## hexagonal Zr2BS [P63/mmc]
PBEsol, at 300 K with vibrations results
volume at 300 K with vibrations by PBEsol: 16.12 Å³ per atom

## hexagonal AcC6 [P6/mmm]
PBEsol, at 300 K with vibrations results
volume at 300 K with vibrations by PBEsol: 11.78 Å³ per atom

## cubic Ge2P [F-43m]
PBEsol, at 300 K with vibrations results
volume at 300 K with vibrations by PBEsol: 21.74 Å³ per atom

## tetragonal Fe4ZnB4 [P-4m2]
PBEsol, at 300 K with vibrations results
volume at 300 K with vibrations by PBEsol: 8.49 Å³ per atom

## orthorhombic Dy2AlSi2 [Immm]
PBEsol, at 300 K with vibrations results
volume at 300 K with vibrations by PBEsol: 19.92 Å³ per atom

## zinc-blende BeSe [F-43m]
PBEsol, at 300 K with vibrations results
volume at 300 K with vibrations by PBEsol: 17.07 Å³ per atom

## monoclinic TiRh6Ir3 [C2/m]
PBEsol, at 300 K with vibrations results
volume at 300 K with vibrations by PBEsol: 13.86 Å³ per atom

## PrPdIn5 [P4/mmm]
PBEsol, at 300 K with vibrations results
volume at 300 K with vibrations by PBEsol: 23.91 Å³ per atom

## NbMo3 [Fm-3m]
PBEsol, at 300 K with vibrations results
volume at 300 K with vibrations by PBEsol: 15.87 Å³ per atom

## hexagonal YbAg5 [P63mc]
PBEsol, at 300 K with vibrations results
volume at 300 K with vibrations by PBEsol: 19.30 Å³ per atom

## YAlSi [P-6m2]
PBEsol, at 300 K with vibrations results
volume at 300 K with vibrations by PBEsol: 19.75 Å³ per atom
lab value: YAlSi (Cmcm): volume 19.57 Å³/atom (diffraction)

## zinc-blende BeO
PBEsol, at 300 K with vibrations results
volume at 300 K with vibrations by PBEsol: 6.96 Å³ per atom
lab value: BeO (P63mc): volume 6.90 Å³/atom (diffraction)

## hexagonal NaMgGa4 [P-6m2]
PBEsol, at 300 K with vibrations results
volume at 300 K with vibrations by PBEsol: 19.47 Å³ per atom

## hexagonal BaSi2 [P63/mmc]
PBEsol, at 300 K with vibrations results
volume at 300 K with vibrations by PBEsol: 24.64 Å³ per atom
lab value: BaSi2 (P-3m1): volume 25.20 Å³/atom (diffraction)

## antifluorite Be2C
PBEsol, at 300 K with vibrations results
volume at 300 K with vibrations by PBEsol: 6.80 Å³ per atom
lab value: volume 6.77 Å³/atom (diffraction)

## hexagonal Yb2Pb [P63/mmc]
PBEsol, at 300 K with vibrations results
volume at 300 K with vibrations by PBEsol: 28.59 Å³ per atom
lab value: Yb2Pb (Pnma): volume 31.09 Å³/atom (diffraction)

## Sm2O2(CN2) [P-3m1]
PBEsol, at 300 K with vibrations results
volume at 300 K with vibrations by PBEsol: 14.89 Å³ per atom

## rhombohedral LaAg(CO3)2 [R3]
PBEsol, at 300 K with vibrations results
volume at 300 K with vibrations by PBEsol: 12.48 Å³ per atom

## rhombohedral HfTiC2 [R-3m]
PBEsol, at 300 K with vibrations results
volume at 300 K with vibrations by PBEsol: 11.18 Å³ per atom

## hexagonal ZrTi2 [P6/mmm]
PBEsol, at 300 K with vibrations results
volume at 300 K with vibrations by PBEsol: 18.77 Å³ per atom

## hexagonal VNiP [P-62m]
PBEsol, at 300 K with vibrations results
volume at 300 K with vibrations by PBEsol: 11.43 Å³ per atom

## hexagonal Zr5Sn3Si [P63/mcm]
PBEsol, at 300 K with vibrations results
volume at 300 K with vibrations by PBEsol: 20.82 Å³ per atom

## ErBeSi [P63/mmc]
PBEsol, at 300 K with vibrations results
volume at 300 K with vibrations by PBEsol: 16.68 Å³ per atom

## hexagonal Zr5GeSb3 [P63/mcm]
PBEsol, at 300 K with vibrations results
volume at 300 K with vibrations by PBEsol: 20.74 Å³ per atom